At the r2SCAN+D3(BJ) level, simple cubic arsenic shows an a of 2.688 angstrom, a mass density of 6.406 g/cm³, a mean NN distance of 2.688 angstrom and a shortest distance between arsenic and a neighbouring atom of 2.688 angstrom. In experiments on As (gray, rhombohedral, R-3m), the density is 5720 kg/m³ (293 K).
At the r2SCAN level, monoclinic magnesium wolframate (under biaxial strain of -2% in the (010) plane) shows an a of 4.587 angstrom, a b of 5.786 angstrom, a unit-cell edge length c of 4.838 angstrom, a mass density of 7.040 g/cm³, a mean NN distance of 1.869 angstrom and a minimum distance from O to its nearest neighbors of 1.797 angstrom. Experiment gives MgWO4 (P2/c) a = 4.686, b = 5.674, c = 4.927 Å (powder XRD, on the paper's own axes). Experiment gives unstrained MgWO4 (P2/c) a density of 6.89 g/cm³.
According to PBEsol, Au2In3Sb (R3m) (-1.5% biaxial strain in the (0001) plane) has an a of 4.579 angstrom, a unit-cell edge length c of 23.53 angstrom, a mass density of 10.03 g/cm³, a mean NN distance of 2.831 angstrom, a minimum distance from Sb to its nearest neighbors of 2.858 angstrom and a longest Sb–neighbour distance in the first coordination sphere of 2.893 angstrom.
According to PBE+D3(BJ), InTe (P63/mmc) (+1.5% uniaxial strain along [11-20]) has an a of 4.318 angstrom, a unit-cell edge length c of 17.52 angstrom, a mass density of 5.640 g/cm³, a mean NN distance of 2.825 angstrom, a minimum distance from Te to its nearest neighbors of 2.860 angstrom and a longest Te–neighbour distance in the first coordination sphere of 2.867 angstrom. Experimentally, unstrained InTe (I4/mcm) has a density of 6.29 g/cm³ (298 K).
According to PBE, palladium nickel telluride (Pd5NiTe6) (P-3m1, no. 164) has an a of 4.183 angstrom, a unit-cell edge length c of 17.00 angstrom, a mass density of 8.744 g/cm³, a mean NN distance of 2.772 angstrom, a minimum distance from Ni to its nearest neighbors of 2.719 angstrom and a longest Ni–neighbour distance in the first coordination sphere of 2.722 angstrom.
At the PBE level, lead mercury magnesium telluride (Pb3HgMgTe5) (R3m, no. 160) shows an a of 4.509 angstrom, a unit-cell edge length c of 55.20 angstrom, a mass density of 7.609 g/cm³, a mean NN distance of 3.143 angstrom, a minimum distance from Pb to its nearest neighbors of 3.236 angstrom and a longest Pb–neighbour distance in the first coordination sphere of 3.303 angstrom.
At the PBE level, indium aluminum nitride (InAl2N3) (Cmc21, no. 36) shows an a of 9.833 angstrom, a b of 5.654 angstrom, a unit-cell edge length c of 5.248 angstrom, a mass density of 4.799 g/cm³ and a mean NN distance of 1.950 angstrom.
At the PBEsol level, KNaMgF4 (I4mm) (-1.2% biaxial strain in the (001) plane) shows an a of 3.875 angstrom, a unit-cell edge length c of 12.60 angstrom, a mass density of 2.849 g/cm³, a mean NN distance of 2.099 angstrom, a minimum distance from K to its nearest neighbors of 2.442 angstrom and a longest K–neighbour distance in the first coordination sphere of 2.745 angstrom.